Calculations on CdTe2Zn in P3m1, #156 with PET-OMAD-S (machine-learned potential) yield a volume of 31.1 Å³/atom.
With r2SCAN, we obtain for Cr2Tl in I4/mmm (+1.5% uniaxial strain along [001]) a volume of 15.0 Å³/atom.
Calculations on BaCaTi2O6 in Amm2 with PBE yield a volume of 12.7 Å³/atom.
Calculations on GeSn in F-43m, #216 with LAK yield a volume of 30.6 Å³/atom.
Calculations on ClCu3S3Te in R3m, #160 with PBE yield a volume of 20.6 Å³/atom. Experiment gives it a volume of 20.25 Å³/atom (diffraction).
Calculations on AsIn3P2 in P3m1, #156 with LDA yield a volume of 25.8 Å³/atom.
With PBEsol, we obtain for NbO4Sb in P-4m2, #115 a volume of 11.4 Å³/atom. Experimentally, NbO4Sb (Pna21) has a volume of 13.47 Å³/atom (diffraction).
Calculations on AgPbPt in Imma, #74 with LDA yield a volume of 19.2 Å³/atom.
With PET-MAD-S 1.6+D3(BJ) (machine-learned potential), we obtain for AlBNP in P-6m2, #187 a volume of 15.9 Å³/atom.
With EAM (force field), we obtain for Co2Cu4Pt in R3m, #160 (-1.2% biaxial strain in the (0001) plane) a volume of 11.8 Å³/atom.
Calculations on AlAsIn2P2 in P3m1, #156 with r2SCAN yield a volume of 24.7 Å³/atom.
With PET-OMat-S (machine-learned potential), we obtain for CdCu2GeTe4 in I-42m, #121 (at 4 GPa) a volume of 27.4 Å³/atom.
With PBEsol, we obtain for Cd3Se2Te2Zn in Pm, #6 a volume of 29.3 Å³/atom.
With PBE, we obtain for La2Au2SnAs in P-6m2 (-3% biaxial strain in the (0001) plane) a volume of 25.3 Å³/atom.
With PET-OMAD-S (machine-learned potential), we obtain for cubic CdTe (+0.5% uniaxial strain along [001]) a volume of 34.3 Å³/atom. Experimentally, unstrained CdTe (F-43m) has a volume of 34.01 Å³/atom (diffraction).
With LDA, we obtain for O3SrTi in Amm2, #38 (remark: doubtful) a volume of 11.5 Å³/atom. When O3SrTi (Pm-3m) is measured, the volume is 11.91 Å³/atom (diffraction).